Compound; Symmetry; System; Theory; Remark; Result; observed
Sc3AlN4; P-43m; -0.75% uniaxial strain along [110]; PBEsol; without LO-TO splitting; ω_max(Γ) 631 cm-1; -
ScSbSe2Te; -; two-dimensional (2D) nanosheet; LDA; -; calculated energy gap 0.49 eV; -
Au2BiCl; R3m; -; PBEsol; -; atomic volume 26.2 Å³ per atom; -
MgZnO2; Pm; +0.5% biaxial strain in the (001) plane; rigid-ion Morse (force field); -; "E(ε) − E(0) 0.518 meV atom⁻¹; average in-plane stress (tensile positive) 1.790 GPa"; -
rhombohedral Ge2Si3C3Sn2; R3m; +1% isotropic strain within the (0001) plane; PBEsol; -; strain perpendicular to the (0001) plane -0.402 %; -
antiperovskite Mn3GaC; -; -; r2SCAN+rVV10; -; total magnetic moment per atom 1.92 Bohr magnetons per atom; saturation moment per atom 0.6622 μB (powder, in a saturating field, 4.2 K, high-field magnetisation)
rhombohedral Zr3NbC4; R-3m; -; PBE; -; average DOS within approximately ±0.2 eV of the Fermi level 0.271 states/eV per atom; -
rhombohedral CdZnSn2O6; R3; -; MACE-MPA-0 (machine-learned potential); -; atomic volume 12.7 Å³ per atom; -
orthorhombic Ti2N2O; Cmc21; -; PW91; without LO-TO splitting; ω_max(Γ) 854 cm-1; -
Bi2Ga2AlN5; I-4m2; on the lattice of In2Ga2AlN5; PBE; -; D(E_F) 0.241 states/eV per atom; -
ZrO2; Pca21; -; HSE06; -; calculated energy gap 5.47 eV; ZrO2 (phase not stated): band gap 5.8 eV (gate oxide)
Mo2SSe2Te; P3m1; -1.6% biaxial strain in the (0001) plane; MACE-MPA-0+D3(BJ) (machine-learned potential); -; lowest optical-branch frequency at the BZ center (negative for an imaginary mode) 18.85 cm-1; -
L12 FeNi3; Pm-3m; +1% axial strain in the [001] direction; r2SCAN; -; atomic volume 10.9 Å³ per atom; unstrained FeNi3 (Pm-3m): volume 11.14 Å³/atom (diffraction)
rhombohedral CrTiSiN; R3m; +1% isotropic strain within the (0001) plane; PBEsol; -; total magnetic moment per atom 0.20 Bohr magnetons per atom; -
hexagonal MgHgPbSe3; P-6; -; PBE; -; average DOS within approximately ±0.2 eV of the Fermi level 0.562 states/eV per atom; -
AgGaSeTe; -; two-dimensional (2D) nanosheet, lattice parameters set to InGaSeTe values; rSCAN; doubtful; E_vac − E_F 4.89 eV; -